Q: What does r2SCAN+rVV10 give for RbRh2P2 [I4/mmm]?
A: The E_f is -0.8 eV atom⁻¹.

Q: What does optB86b-vdW give for hexagonal GeTe [P6₃mc, No. 186]?
A: The magnetic moment per atom is 0.0 μ_B/atom.

Task: estimate the GGA-PBEsol result for tetragonal MgIr₄Al₃ [P4/mmm, No. 123].
Answer: ρph(300 K) along the most conductive axis 1.62 μΩ·cm, ratio of the largest to the smallest principal resistivity 1.06, electron-phonon resistivity at 77 K in the Ziman approximation 0.24 μΩ·cm, phonon-limited (1/ρ)(dρ/dT) at room temperature 0.39 % per K, electron mean free time in the Drude model at room temperature 84.8 fs and unscreened plasma energy ħω_p calculated with the PBEsol functional 5.85 eV

Q: What does r2SCAN meta-GGA give for hexagonal Th₃IrZn₃Ga₂ [P6̄2m, No. 189]?
A: The mean atomic volume is 21 Å^3/atom.

Q: What does r2SCAN+rVV10 give for hexagonal SnICl [P6₃mc, No. 186]?
A: The E_f is -0.8 eV atom⁻¹.

Q: What does HSE06 hybrid DFT give for monoclinic CaSO₄·2H₂O [C2/c, No. 15]?
A: The computed smallest direct gap is 7.77 eV.

Task: estimate the r2SCAN meta-GGA result for cubic Li₂HgCd [Fm3̄m, No. 225].
Answer: ω_log (r2SCAN) 8.4 meV, intrinsic London penetration depth calculated with r²SCAN 31 nm, coherence length ξ of the defect-free superconductor calculated with the r2SCAN functional 874 nm, r2SCAN superconducting gap anisotropy on the Fermi surface 19 % and r2SCAN product λ⟨ω²⟩ of EPC constant and mean square phonon frequency 173 meV²

Task: estimate the r2SCAN meta-GGA result for BiTaO4 [P-1].
Answer: mass density 9.23 g/cm^3, ΔE vs. competing phases 9 meV/atom and E_coh 6.02 eV atom⁻¹
Experiment gives BiTaO4 (phase not stated) a density of 9.149 g/cm³ (from XRD lattice parameters).

Q: What does GGA-PBEsol give for orthorhombic LaThSi₂ [Cmcm, No. 63]?
A: The resistivity ρ at 300 K is 37 μΩ·cm.

Task: estimate the r2SCAN+rVV10 result for Nb2O5 [C2].
Answer: E_f -2.6 eV atom⁻¹
In experiments on Nb2O5 (phase not stated), the formation enthalpy is -1945.4 kJ/mol.

Q: What does r2SCAN, for the best-conducting or the mean polarisation give for MgZn2-type Na₂Ba (wavelength: 633, thickness: 10)?
A: The lowest plasmon energy for the electric field along the most conductive direction or averaged over directions is 6.23 eV.

Q: What does GGA-PBE give for trigonal Ba₂SrSi₆ [P3̄m1, No. 164]?
A: The mean atomic volume is 25 Å^3/atom.

Task: estimate the r2SCAN meta-GGA result for monoclinic Sr₃GaSb₃ [C2/m, No. 12].
Answer: mean atomic volume 34 Å^3/atom
Experimentally, Sr3GaSb3 (P21/c) has a volume of 33.64 Å³/atom (diffraction).

Task: estimate the Boltzmann equation in PET-MAD, on a structure that the potential relaxed and DFT didn't result for chalcopyrite AgGaSe₂ (temperature: 300).
Answer: direction-averaged lattice thermal conductivity at room temperature from the phonon BTE with a machine-learning interatomic potential 0.94 W/(m K), largest principal value of the lattice thermal conductivity tensor at room temperature (machine learning interatomic potential, phonon BTE) 1.00 W/(m K), min. principal κL (300 K, BTE, MLIP) 0.82 W/(m K), κL anisotropy (max/min) at room temperature from the phonon BTE with an ML potential 1.22, directionally averaged lattice thermal conductivity κL of the isotopically pure crystal at room temperature from the phonon BTE with an ML potential 0.95 W/(m K) and mean frequency-normalised phonon linewidth at room temperature from MLIP-based Boltzmann transport 4.4 %
In experiments on it, the thermal conductivity is 1.2 W/(m K) (295 K).

Task: estimate the r2SCAN meta-GGA result for CaSnN2 [R-3m].
Answer: mass density 5.94 g/cm^3, ΔE vs. competing phases -85 meV/atom and E_coh 4.33 eV atom⁻¹

Task: estimate the r2SCAN meta-GGA result for Bi(OH)F2 [Cc].
Answer: mass density 6.84 g/cm^3, ΔE vs. competing phases 58 meV/atom and E_coh 3.74 eV atom⁻¹